DFT results

brown phase BaNd2CuO5 / r2SCAN+D4 (remark: 4f moments left out) / magnetic moment: 0.1 μB per atom
trigonal Ba3NiTa2O9 (barium nickel tantalate) (space group P-3m1) / LDA (remark: in its own antiferromagnetic order) / magnetic moment: 0.0 μB per atom
monoclinic chromic chloride / PBE+D3 (remark: D3 may have made this false) / magnetic moment: 0.8 μB per atom; vs experiment: CrCl3 (R-3): saturation moment per atom = 0.72 μB (in a saturating field, magnetometry)
h-holmium manganite / MS2 (remark: in its own antiferromagnetic order; 4f moments left out) / magnetic moment: 0.0 μB per atom
C14 NbFe2 / LAK / magnetic moment: 1.7 μB per atom
Magnéli phase tetratitanium heptaoxide / PBE+D3 / magnetic moment: 0.1 μB per atom
mcconnellite (copper(I) chromite) / r2SCAN+rVV10 (remark: in its own antiferromagnetic order) / magnetic moment: 0.0 μB per atom
tetragonal trinickel phosphide / BLYP / magnetic moment: 0.0 μB per atom
hexagonal EuAuSb (space group P63/mmc) / PBE+D3 / magnetic moment: 2.3 μB per atom; vs experiment: saturation moment per atom = 2.28 μB (single crystal, in a saturating field, along c, Isothermal magnetization at 2 K)
B1 cerium(III) nitride / r²SCAN / magnetic moment: 0.4 μB per atom
orthorhombic CaMn2O4 (space group Pbcm) / RPBE (remark: in its own antiferromagnetic order) / magnetic moment: 0.0 μB per atom
type-a potassium trifluorocuprate(II) / B3LYP (remark: in its own antiferromagnetic order) / magnetic moment: 0.0 μB per atom
monoclinic TaCl3 (tantalum(III) chloride) (space group C2/m) / rev-vdW-DF2 / magnetic moment: 0.0 μB per atom
rocksalt cobaltous oxide (space group Fm-3m) / BLYP (remark: in its own antiferromagnetic order) / magnetic moment: 0.0 μB per atom
trigonal Mn2ZnAs2 (space group P-3m1) / BEEF-vdW (remark: in its own antiferromagnetic order) / magnetic moment: 0.0 μB per atom
FeSO4 (space group Pnma) / PBE+U (remark: in its own antiferromagnetic order) / magnetic moment: 0.0 μB per atom